First-principles data

Crystal; Space group; Case; Method; Remark; Result; observed
PtAs₂; Pa3̄, no. 205; -; GGA-PBEsol; -; average volume per atom 17.8 Å^3/atom; volume 17.71 Å³/atom (diffraction)
Ti₅Ta; P6/mmm, no. 191; -; GGA-PBEsol; -; "shear modulus of elasticity 51 GPa; Young's modulus (Y) 135 GPa"; -
GeNb₃S₆; P6₃22, no. 182; -; r2SCAN+rVV10; -; "shear modulus of elasticity 52 GPa; Young's modulus (Y) 125 GPa"; -
ordered Ga₀.₅Al₁.₅O₃; R3̄, no. 148; -; derived from a search for surface states (r2SCAN); -; fraction of the bulk semilocal band gap retained at the surface 76 %; -
Ba₈B₁₂S₇; P4/mmm, no. 123; -; r2SCAN+rVV10; -; "ρ 4.33 g/cm^3; formation energy ΔEcp relative to the most competing phases 26 meV per atom; E_coh per atom 5.65 eV/atom"; -
ordered PtBr₀.₅Cl₁.₅; Cmc2₁, no. 36; -; HSE06 hybrid DFT; -; formation energy per atom -0.52 eV/atom; -
Hf₄Sb₂N₃; P3̄m1, no. 164; -; r2SCAN meta-GGA; -; formation energy per atom -1.32 eV/atom; -
CaTa₂N₂; R3̄m, no. 166; -; r2SCAN meta-GGA; -; compression modulus 220 GPa; -
CsTaSe₃; P6₃mc, no. 186; -; HSE06 hybrid DFT; -; calculated bandgap 0.51 eV; -
NiThN₂; I4/mcm, no. 140; -; r2SCAN meta-GGA; -; net magnetization 0.00 Bohr magnetons per atom; -
Sr₆CaAl₄O₁₂Te; P4/mmm, no. 123; Hᵢ; r2SCAN, against HSE06's band edges; -; E_f(H_i⁺, EF = E_VBM) 1.50 eV; -
La4Pt6O19; P-3m1; -; r2SCAN meta-GGA; the magnetic order is undecided; net magnetization 0.07 Bohr magnetons per atom; -
Heusler Pd₂TiSn; Fm3̄m, no. 225; (110) slab; r2SCAN meta-GGA; -; surface energy γ 1.35 J m⁻²; -
AlSb; -; (210) slab; r2SCAN meta-GGA; -; surface energy γ 0.87 J m⁻²; -
V₂CuAl₅; P4/mmm, no. 123; -; r2SCAN meta-GGA; -; "shear modulus of elasticity 85 GPa; Young's modulus (Y) 208 GPa"; -
ZrTa₂B₄Bi₂; Immm, no. 71; -; r2SCAN meta-GGA; -; "shear modulus of elasticity 41 GPa; Young's modulus (Y) 103 GPa"; -